First-principles data

the scandium indium oxide ScInO<sub>3</sub> (space group R32) ((0001)-plane biaxial strain: +3%) was studied in HSE06 hybrid DFT, where its calculated min. direct gap equals 4.218 eV.
HZO (HfZrO<sub>4</sub>) (space group Cmmm) (+3% axial strain in the [001] direction) was studied in HSE06@PBE, where its calculated min. direct gap equals 5.539 eV.
Zn<sub>2</sub>SnGeO<sub>6</sub> (space group R3) (+1.5% axial strain in the [0001] direction) was studied in HSE06@PBE, where its calculated min. direct gap equals 3.143 eV.
Within HSEsol, an isolated sheet of SnBiSbSe<sub>4</sub> is found to have a calculated min. direct gap of 1.122 eV.
Within GGA-PBE, SnSi<sub>7</sub>C<sub>8</sub> (space group P3m1) ((0001)-plane biaxial strain: +2.4%) is found to have a calculated min. direct gap of 2.596 eV.
Within WC, the scandium indium gallium oxide ScInGa<sub>2</sub>O<sub>6</sub> (space group R3) ((0001)-plane biaxial strain: +2.4%) is found to have a calculated min. direct gap of 2.292 eV.
the barium lead tin oxide BaPbSn<sub>2</sub>O<sub>6</sub> (space group Amm2) was studied in HSE06@PBE, where its calculated min. direct gap equals 2.933 eV.
the potassium bismuth hafnium oxide KBiHf<sub>2</sub>O<sub>6</sub> (space group Amm2) (starting from the monoclinic Cm structure) was studied in HSE06@PBE, where its calculated min. direct gap equals 5.260 eV.
CdSbAlS<sub>4</sub> (space group I-4) (at 3 gigapascals) was studied in GGA-PBE, where its calculated min. direct gap equals 1.271 eV.
cubic barium titanate (space group Pm-3m) ((111)-plane biaxial strain: +2.4%) was studied in GGA-PBEsol, where its calculated min. direct gap equals 1.599 eV. Measurements on unstrained BaTiO3 (Pm-3m) find a band gap of 3.41 eV (thermal gap from high-temperature equilibrium conductivity (above 600 C), conductivity minimum vs PO2).
ytterbium niobate (YbNbO<sub>4</sub>) (space group Cmmm) was studied in PBE0 (remark: 4f levels left out), where its calculated min. direct gap equals 4.577 eV. In the lab, YbNbO4 (monoclinic fergusonite, C2/c) shows a band gap of 4.9 eV (powder, UV-vis diffuse reflectance).
C<sub>2</sub>Si<sub>3</sub>O<sub>10</sub> (space group C2) was studied in HSE06@PBE, where its calculated min. direct gap equals 8.061 eV.
Within PBE0@PBE, Mo4SSe5Te2 (space group P3m1) (P3m1 order with 12% unlike pairs) is found to have a calculated min. direct gap of 2.273 eV.
Within GGA-PBEsol, SnSi3C4 (space group P-43m) (-1.6% uniaxial strain along [111]) is found to have a calculated min. direct gap of 1.724 eV.
Within PBE+U, hafnium silicate (HfSiO<sub>4</sub>) (space group Cmmm) is found to have a calculated min. direct gap of 1.893 eV.
Within HSE03, spinel cobalt(II,III) oxide is found to have a calculated min. direct gap of 2.884 eV and a highest spin moment of any atom of 2.425 Bohr magnetons. In the lab, it shows an ordered moment of 3.4 μB (spinel, for Co, neutron diffraction).
HfSnSSe<sub>3</sub> (space group P3m1) ((0001)-plane biaxial strain: -1.5%) was studied in GW (G0W0@PBE), where its calculated min. direct gap equals 1.353 eV.
Within HSE06@PBE, the zirconium tin platinum selenide ZrSnPtSe<sub>6</sub> (space group R3) is found to have a calculated min. direct gap of 1.691 eV.
Within HSE06@PBE, silica (SiO<sub>2</sub>) (space group Cc) is found to have a calculated min. direct gap of 7.532 eV. Experimentally, SiO2 (P42/mnm) has an optical gap of 8.75 eV (single crystal, 290 K, optical absorption threshold).
Within HSE06@PBE, the calcium lead fluoride Ca<sub>3</sub>PbF<sub>8</sub> (space group Cmmm) ((001)-plane biaxial strain: -1.5%) is found to have a calculated min. direct gap of 6.522 eV.
Within r2SCAN meta-GGA, Pb<sub>3</sub>F<sub>5</sub>I (space group Cmc2<sub>1</sub>) (shear strain of +2.4% between the [010] and [100] directions) is found to have a calculated min. direct gap of 3.879 eV.
1T-hafnium diselenide (space group P-3m1) ((0001)-plane biaxial strain: +0.75%) was studied in GW (G0W0@LDA), where its calculated min. direct gap equals 1.920 eV. Experiment gives unstrained HfSe2 (1T, P-3m1) a smallest direct gap of 2.02 eV (reflectivity).
Within GGA-PBEsol, lutetium pyrosilicate (Lu<sub>2</sub>Si<sub>2</sub>O<sub>7</sub>) (space group Fd-3m) (+1% axial strain in the [110] direction) is found to have a calculated min. direct gap of 5.199 eV. Measurements on unstrained Lu2Si2O7 (C2/m) find an optical gap of 7.15 eV (10 K, exciton peak in synchrotron VUV luminescence excitation).
Within PBE0@PBE, the tungsten molybdenum oxide W<sub>3</sub>MoO<sub>12</sub> (space group Amm2) (-2.4% axial strain in the [010] direction) is found to have a calculated min. direct gap of 2.592 eV.